Sr2H2ClBr (space group P4mm) by GLLB-SC => computed lowest direct bandgap 6.989 eV
HfSiC2 (space group P63mc), on the lattice of TiSiC2 by PBEsol => computed lowest direct bandgap 0.810 eV
ordered Mg0.75Cd0.25O (space group Pm-3m), (111)-plane biaxial strain: -1.5% by PBE => computed lowest direct bandgap 3.049 eV
ordered Zr0.5Ti0.5O2 (space group I-4m2) by HSEsol => computed lowest direct bandgap 4.038 eV [observed: Zr0.5Ti0.5O2 (alloy, Pbcn): band gap = 3.65 eV (diffuse reflectance at room temperature)]
rhombohedral SbI3 (space group R-3) by rev-vdW-DF2 => computed lowest direct bandgap 1.984 eV [observed: band gap = 2.3 eV]
gallium(III) phosphide by GW (G₀W₀@PBEsol) => computed lowest direct bandgap 2.396 eV [observed: smallest direct gap = 2.78 eV (298 K, at zone centre)]
zinc-blende SnC (space group F-43m) by GW (G₀W₀@PBE) => computed lowest direct bandgap 1.333 eV
ordered Ge1.5Si1.5N4 (space group Imm2), under uniaxial strain of -4.5% in the [100] direction by optB86b-vdW => computed lowest direct bandgap 2.355 eV